DFT results

compound & symmetry & case & method & result & expt. \\
\hline
RbNaBeF$_4$ & P6$_3$ & - & SevenNet-0 (machine-learned potential) & cell volume per atom 17 A^3/atom & - \\
GaAlO$_3$ & R3c & - & DFT-PBE & heat of formation -2.4 eV atom⁻¹ & - \\
Sn3Ge3As8 & R3 & -1% uniaxial strain along [0001] & DFT-PBE & strain energy 0.555 meV/atom; axial stress under uniaxial loading (tensile positive) -0.673 GPa & - \\
rock-salt AgBr & Fm-3m & at 1.5 GPa & DFT-PBE & theoretical bandgap 0.7 eV & AgBr (Fm-3m) at ambient pressure: band gap = 2.5 eV (powder, UV-vis diffuse reflectance) \\